Compound; Space group; Theory; Remark; Calculated energy gap [eV]; observed
ScI2; P-3m1, trigonal; r²SCAN+D4; -; 0.00; -
Ta5NbIr4Pt2Al4Sb2; Amm2; HSE06; -; 0.00; -
NaV8S10; Pm; HSE06; -; 0.00; -
LiMg2AlTeSe3; Pmn21; HSE06; -; 3.65; -
Li8Al8TiO18; C2/m, monoclinic; r²SCAN; -; 3.75; -
CsRu2Sb2; I4/mmm, tetragonal; r²SCAN+rVV10; -; 0.00; -
K2CuVSe4; Fddd; evGW0; -; 2.29; -
LaScGe; P4/nmm, tetragonal; r²SCAN; -; 0.00; -
Lu2O2Te; P2_1/m, monoclinic; GGA-PBEsol; -; 1.86; -
Ga2Te5; I4/m, tetragonal; HSE06; -; 1.52; Ga2Te5 (I4/m): smallest direct gap = 1.36 eV (film, optical absorption corrected for scattering)
Zn2ScGaO5; P6_3/mmc, hexagonal; r²SCAN; -; 2.61; -
NaPbLaIr6B7N7Te12; P3, trigonal; HSE06; without spin-orbit coupling; 0.39; -
KCuCO3; C2/m, monoclinic; HSE06; -; 3.30; -
LiBa24Sb6I29; P1; HSEsol; -; 0.51; -
Na2GeSe3; P21/c; HSE06; -; 2.68; band gap = 2.6 eV (absorption edge in optical transmission)
Zr4NbC5; I4/mmm; r²SCAN; -; 0.00; -
K12(AsO5)(AsO4)3; P1; r²SCAN+rVV10; -; 3.41; -
ZnGe2P2; I4_1/amd, tetragonal; HSE06; -; 0.17; -
Y3AlSi5ON10; P2, monoclinic; r²SCAN0; -; 5.29; -
BaGeN2; Cmce, orthorhombic; GGA-PBEsol; -; 2.18; -
CuGeSiP3; Cc, monoclinic; HSE06 with spin-orbit coupling; -; 0.77; -
TaV13S26; P-3, trigonal; HSE06; -; 0.00; -
LuAlO3 perovskite; -; DD-r²SCANH with spin-orbit coupling; -; 9.10; -
Na8Ti8S31; P1, triclinic; DD-RSH-CAM; -; 2.53; -
Ti12GeW2O32; C2, monoclinic; HSE06; -; 2.37; -
Li7BiS2; I4/mmm; r²SCAN+rVV10; -; 0.61; -
RaZn2As2; I4/mmm, tetragonal; HSE06; -; 0.43; -
RbMgAs; P4/nmm, tetragonal; an optimally tuned hybrid with spin-orbit coupling; -; 2.13; -
alpha-Al2O3; R-3c, rhombohedral; HSE06; -; 8.16; band gap = 8.75 eV (α, corundum)
Ca2Ni9B; P6/mmm, hexagonal; r²SCAN; -; 0.00; -
CsKWS4; Pnma; HSE06+D3; -; 2.69; -
NaLi3WO5; P-1, triclinic; HSE06; -; 5.05; -